crystal  symmetry  system  lab value  theory  result
tetragonal TlSe  I4/mcm  -  volume 28.02 Å³/atom (diffraction)  DFT-r2SCAN  V/N 29 Å³ per atom
Tl2CeP2S7  P21/c  -  -  SCAN  calculated E_g (direct) 0.84 eV
monoclinic Li(H2SeO3)(HSeO3)  Pc, monoclinic  at the r2SCAN geometry  optical gap 4.9 eV (single crystal, 293 K, optical absorption edge)  G0W0 from PBE  calculated E_g (direct) 7.06 eV
wurtzite ZnO  P6_3mc, hexagonal  -  zone-centre LO phonon 583 cm⁻¹ (wurtzite, E1 (E perpendicular to c))  r²SCAN+D3  maximum Gamma-point phonon wavenumber with the LO-TO correction 574 cm⁻¹
monoclinic MgWO4  -  -  bulk modulus 160 GPa (wolframite, powder, high-pressure x-ray diffraction)  PBE+U  compression modulus 134 GPa
perovskite CsCaCl3  -  using the r2SCAN-rVV10 relaxed structure  -  B3LYP  calculated E_g (direct) 7.40 eV
monoclinic V6O13 (vanadium oxide)  C2/m, monoclinic  -  formation enthalpy -4456 kJ/mol (298 K)  BLYP  formation energy -2.5 eV/atom
C15 ZrCo2  Fd-3m  -  -  r²SCAN+D3  spin moment at the Zr site 0.33 μ_B; spin moment at the Co site 1.36 μ_B
orthorhombic BaFeF4 (barium iron fluoride)  Cmc2_1, orthorhombic  -  volume 15.33 Å³/atom (diffraction)  r²SCAN+D3  V/N 15 Å³ per atom
paraelectric SbSI  Pnma, orthorhombic  -  -  SCAN  orientation-averaged shear modulus G 12.2 GPa; E (polycrystalline average) 29.7 GPa; isotropic Poisson's ratio 0.217; elastic stiffness constant C11 23.8 GPa; elastic stiffness constant C12 6.2 GPa; elastic stiffness constant C13 9.0 GPa
rhombohedral LiBaB9O15  R-3c, rhombohedral  at the r2SCAN geometry  -  r²SCAN with independent particles and HSE06's gap, where absorption reaches 1 per μm  calculated optical energy gap 8.05 eV
β′-MgAg  -  -  C44 48 GPa (B2, single crystal, 298 K)  DFT (LDA)  elastic stiffness constant C33 101 GPa; elastic stiffness constant C44 60.6 GPa; elastic stiffness constant C66 60.6 GPa